Calculations on LaCuAl3 in I4mm, no. 107 with DFT (r2SCAN) yield an E_form of -0.51 eV atom⁻¹. With DFT (r2SCAN), we obtain for BaCeO3 in Pm-3m, no. 221 a mean atomic volume of 17.6 Å³/atom. Experiment gives BaCeO3 (Pnma) a volume of 17.01 Å³/atom (diffraction).